Calculated properties

BeO₇Si₂Sr₂ in P-42₁m, #113, (100) face by DFT (r2SCAN) => surface energy 1.20 J/m2
M2-phase vanadium dioxide by r²SCAN+U (remark: the magnetic order is undecided) => largest atomic moment 0.85 μB, magnetisation 0.39 T, lead of parallel spins over the best other order 0.0 meV per magnetic atom
tetragonal β-bismuth(III) oxide by r²SCAN+rVV10 => volume 16.7 Å³/atom; vs measured: volume 16.88 Å³/atom (diffraction)
AuCs₅Sn₄ in I-4, #82 by hybrid DFT (HSE06) => calculated least direct gap 1.13 eV, calculated band gap with spin-orbit coupling 1.04 eV
Ba₂IrO₆Sr in C2/m, #12, (11-1) face by DFT (r2SCAN) => surface energy 0.98 J/m2
P₃Sc₂Y₂Zr in C2/m, #12 by r²SCAN+rVV10 => density 4.34 g/cm³, cohesive energy 5.37 eV/atom, states at Fermi level 0.52 per eV per atom
CoFe₇Rh₆ in R-3, #148 by DFT (r2SCAN) => shear modulus 84 GPa, Young's modulus 222 GPa
CuSc3O6 in P-31m by DFT (r2SCAN) => net moment 0.00 μB/atom
Cu₃O₆V in P-1, #2 by hybrid DFT (HSE06) => calculated least direct gap 2.35 eV, density 5.15 g/cm³
Mg₁₂Pb₇Sr₂ in P-3, #147 by DFT (r2SCAN) => net moment 0.00 μB/atom
NiO₅Sr₃ in I4/mmm, #139 by r²SCAN+U => volume 16.9 Å³/atom
F₅LaRb₂ in Pnma, #62 by PBE0 => volume 19.8 Å³/atom
MnPtSi in P-62m, #189 by DFT (r2SCAN) => energy of formation -0.67 eV/atom
MgSc₂Te₆W in C2/m, #12 by r²SCAN+rVV10 (remark: the magnetic order is undecided) => net moment 0.20 μB/atom
Cu₂NiPd in P4/mmm, #123 by DFT (r2SCAN) => net moment 0.00 μB/atom
CRe₂Ta in I4/mmm, #139 by DFT (r2SCAN) => energy of formation -0.25 eV/atom
AsCs₅I₃K in Pmc2₁, #26, ISPIN = 1 by DFT (r2SCAN) => volume 56.7 Å³/atom
AuNi₂ in P-3, #147 by DFT (r2SCAN) => energy of formation 0.02 eV/atom
GaInO₅Ti in P-1, #2 by r²SCAN+U => density 5.85 g/cm³
As₄CdGa₂Sn in I-42m, #121, (103) face by r²SCAN+rVV10 => surface energy 0.76 J/m2
Rh2O3(II)-type Fe2O3 in Pbcn, (210) surface by r²SCAN+U => surface energy 1.27 J/m2; vs measured: Fe2O3 (haematite, R-3c): mean surface energy 1.357 J/m² (surface free energy in vacuo)
CoO₄PdSr₂ in I4/mmm, #139 by hybrid DFT (HSE06) => calculated least direct gap 2.67 eV, density 6.13 g/cm³
Lu₂Ru₆Sn₃W in Immm, #71, (132) face by DFT (r2SCAN) => surface energy 1.97 J/m2
Ca₃La₂N₄ in P-3m1, #164 by DFT (r2SCAN) => net moment 0.00 μB/atom
Be3P2 in Ia-3, (111) surface by DFT (r2SCAN) => surface energy 0.57 J/m2
O₉SeTe₂ in P-3c1, #165 by hybrid DFT (HSE06) => calculated band gap 2.72 eV
LaYTiO5 in P21/m by DFT (r2SCAN) => volume 14.4 Å³/atom
Dy₂Ti₂O₇ (dysprosium titanate) in C2/m, #12 by B3LYP (remark: 4f levels left out) => calculated band gap 5.86 eV
CNRe₂W in R3m, #160 by DFT (r2SCAN) => volume 11.0 Å³/atom
N₄Sr₂TiZn₂ in Aea2, #41 by DFT (r2SCAN) => density 5.32 g/cm³, cohesive energy 4.25 eV/atom
CaSn2 in R-3m by r²SCAN+rVV10 => volume 31.0 Å³/atom
Cu₃Li₃Ni₂O₈ in R-3m, #166 by r²SCAN+U => net moment 0.38 μB/atom